[SevenNet-l3i5 (machine-learned potential)] rhombohedral TiCu [R-3m]: atomic volume = 15 Å^3/atom [experimental value: TiCu (P4/mmm): volume = 14.08 Å³/atom (diffraction)]
[SevenNet-0 (machine-learned potential)] monoclinic Mg3CdZn4O8 [Pm], (001) in-plane biaxial strain of +2.4%: atomic volume = 13 Å^3/atom
[PBE+U] triclinic Sr2MnS3O9 [P-1]: atomic volume = 16 Å^3/atom
[PET-OMat-S (machine-learned potential)] In3P2As [Imm2], +1.5% uniaxial strain along [100]: atomic volume = 28 Å^3/atom
[PET-MAD-S 1.6 (machine-learned potential)] orthorhombic TaVS5 [Cmmm]: atomic volume = 32 Å^3/atom
[AM05] tetragonal HfMoN2 [P4/mmm]: atomic volume = 11 Å^3/atom
[PBEsol] monoclinic InGaO3 [C2/m]: atomic volume = 12 Å^3/atom [experimental value: InGaO3 (P63/mmc): volume = 11.42 Å³/atom (diffraction)]
[SCAN] cubic TaGe [F-43m]: atomic volume = 24 Å^3/atom
[PBE] hexagonal Mg5ZnO6 [P-6m2]: atomic volume = 11 Å^3/atom
[r2SCAN] rock-salt ScAs [Fm-3m]: atomic volume = 21 Å^3/atom [experimental value: volume = 20.39 Å³/atom (diffraction)]
[PET-MAD-S 1.6 (machine-learned potential)] trigonal SrMg2Sb2 [P-3m1]: atomic volume = 30 Å^3/atom [experimental value: volume = 29.96 Å³/atom (diffraction)]
[r2SCAN] rhombohedral CrPbSTe [R3m] (remark: not the ground state): atomic volume = 24 Å^3/atom